Sr₂Cu(OH)₆ (space group P2₁/c, No. 14) / HSE06 / calculated minimum direct band gap 4.42 eV / calculated band-gap energy (incl. SOC) 4.39 eV
rhombohedral Sr<sub>4</sub>HfO<sub>6</sub> (space group R-3c) / HSE06 / calculated minimum direct band gap 5.37 eV / calculated band-gap energy (incl. SOC) 5.31 eV
trigonal LiCaLaH<sub>6</sub> (space group P3) / HSE06 / calculated minimum direct band gap 4.13 eV
trigonal InGeO<sub>3</sub> (space group P-31m) / HSE06 / calculated minimum direct band gap 3.03 eV
orthorhombic K<sub>2</sub>Mg<sub>3</sub>H<sub>8</sub> (space group Cmmm) / r2SCANh / calculated minimum direct band gap 4.98 eV / ρ 1.66 g/cm^3 / energy relative to competing phases 25 meV per atom
AcGaO3 (space group Pm-3m) / r2SCAN / calculated minimum direct band gap 4.02 eV
Ba4OF6 (space group P-42m) / HSE06 / calculated minimum direct band gap 3.82 eV
tetragonal CuIn<sub>2</sub>AsTe<sub>2</sub> (space group I-4m2) / HSE06 / calculated minimum direct band gap 0.61 eV / calculated band-gap energy (incl. SOC) 0.41 eV
BaPtO₃ (space group P6₃mc, No. 186) / HSE06 / calculated minimum direct band gap 3.79 eV / calculated band-gap energy (incl. SOC) 3.57 eV
ZnInAsTe (space group R3m) / HSE06 / calculated minimum direct band gap 1.02 eV / calculated band-gap energy (incl. SOC) 0.81 eV
orthorhombic TiGeO<sub>4</sub> (space group Cmmm) / r2SCAN / calculated minimum direct band gap 1.69 eV
monoclinic Ba<sub>3</sub>Si<sub>2</sub>As<sub>4</sub> (space group C2/c) / HSE06 / calculated minimum direct band gap 1.45 eV
monoclinic Cu<sub>2</sub>MgSiSeS<sub>3</sub> (space group Cm) / HSEsol / calculated minimum direct band gap 2.71 eV / calculated band-gap energy (incl. SOC) 2.71 eV / ρ 3.86 g/cm^3 / energy relative to competing phases 6 meV per atom
GeSeS (space group P21/c) / HSE06 / calculated minimum direct band gap 3.06 eV / calculated band-gap energy (incl. SOC) 2.82 eV
triclinic CdSnGeAsP (space group P1) / HSE06 / calculated minimum direct band gap 0.88 eV
orthorhombic K<sub>2</sub>SnO<sub>3</sub> (space group Pnma) / HSE06 / calculated minimum direct band gap 3.93 eV
Na2PdS2 (space group Cmc21) / HSE06+D3 / calculated minimum direct band gap 2.68 eV / ρ 3.87 g/cm^3 / energy relative to competing phases -33 meV per atom
rhombohedral YI<sub>3</sub> (space group R-3) / HSE06 / calculated minimum direct band gap 3.92 eV
farringtonite (Mg<sub>3</sub>(PO<sub>4</sub>)<sub>2</sub>) / HSE06 / calculated minimum direct band gap 7.16 eV
orthorhombic Tl<sub>2</sub>Sr<sub>2</sub>O<sub>5</sub> (space group Cmc2<sub>1</sub>) / HSE06 / calculated minimum direct band gap 2.57 eV / calculated band-gap energy (incl. SOC) 2.18 eV
cubic Sc<sub>3</sub>Ga<sub>5</sub>O<sub>12</sub> (space group Ia-3d) / HSE06 / calculated minimum direct band gap 5.45 eV
Ba2Si5N8 (space group Pmn21) / HSE06 / calculated minimum direct band gap 4.13 eV; vs experiment: optical gap = 4.0 eV (approximate, reflection spectra)
orthorhombic BaO<sub>3</sub> (space group Aea2) / r2SCANh / calculated minimum direct band gap 4.06 eV / calculated band-gap energy (incl. SOC) 4.06 eV / ρ 4.61 g/cm^3 / energy relative to competing phases 116 meV per atom
Ag3Cl2F (space group I4/mmm) / HSE06 / calculated minimum direct band gap 3.75 eV
monoclinic Ga<sub>2</sub>AlAsS<sub>3</sub> (space group Cm) / HSE06 / calculated minimum direct band gap 1.91 eV / calculated band-gap energy (incl. SOC) 1.88 eV
Sr2GaTaO6 (space group I4/m) / HSE06 / calculated minimum direct band gap 5.70 eV
Rh2O3(II)-type Al<sub>2</sub>O<sub>3</sub> / r2SCANh / calculated minimum direct band gap 7.58 eV / ρ 4.11 g/cm^3 / energy relative to competing phases 104 meV per atom; vs experiment: Al2O3 (phase not stated): density = 3.97 g/cm³ (298 K, fiber); Al2O3 (α, R-3c): band gap = 8.7 eV (single crystal)
tetragonal CuCd<sub>2</sub>InSe<sub>4</sub> (space group I-42m) / HSE06 / calculated minimum direct band gap 1.01 eV; vs experiment: CuCd2InSe4 (alloy, F-43m): band gap = 1.05 eV
CaZn2O3 (space group Imm2) / HSE06 / calculated minimum direct band gap 3.37 eV
GeS2 (space group Ibam) / rev-vdW-DF2 / calculated minimum direct band gap 1.82 eV
rhombohedral Sb<sub>2</sub>Te<sub>3</sub> (space group R-3m) / r2SCAN+D4 / calculated minimum direct band gap 0.36 eV
tetragonal BaGa<sub>2</sub>Te<sub>4</sub> (space group I422) / HSE06 / calculated minimum direct band gap 1.54 eV / calculated band-gap energy (incl. SOC) 0.89 eV